formula	space group	case	expt.	theory	remark	result
α-PbF2	Pnma	(010) in-plane biaxial strain of +1%	unstrained PbF2 (Pnma): refractive index 1.847 (at 589 nm, 9-coordinate polymorph); unstrained PbF2 (phase not stated): electronic permittivity 3.08	DFT-r2SCAN	-	lowest ω_opt(Γ) (< 0 if imaginary) 24.40 cm^-1; average high-frequency dielectric constant 3.404; directionally averaged long-wavelength refractive index 1.845
KNaLi2Se2	P4mm	-	-	PBE0@PBE	-	calculated minimum direct band gap 3.725 eV
PbAlS2F	P4/mmm	sheared by +6.75% between the [001] and [100] axes	-	DFT (LDA)	without LO-TO splitting	highest phonon wavenumber at q = 0 (without LO–TO splitting) 502 cm^-1
SrCo2P2	I4/mmm	-	volume 16.71 Å³/atom (diffraction)	DFT-PBEsol	-	cell volume per atom 15.9 Å^3/atom